Compound	Symmetry	System	Functional	Remark	Result	experiment
hexagonal calcium lead hydride CaPbH4	P-6m2	-	LDA	-	energy of formation -0.15 eV per atom	-
rhombohedral indium aluminum oxide InAlO3	R3c	(0001) biaxial strain, ε = +1.5%	PBEsol	without LO-TO splitting	top optical phonon 655 cm⁻¹	-
rhombohedral tantalum tungsten molybdenum phosphide TaWMoP3	R3	-	SevenNet-0 (machine-learned potential)	-	lowest optical phonon at the zone centre (negative if imaginary) 69.52 cm⁻¹	-
chalcopyrite copper gallium disulfide	I-42d	initial symmetry I-42d	HSEsol	-	calculated band gap 1.89 eV	band gap 2.4 eV (chalcopyrite)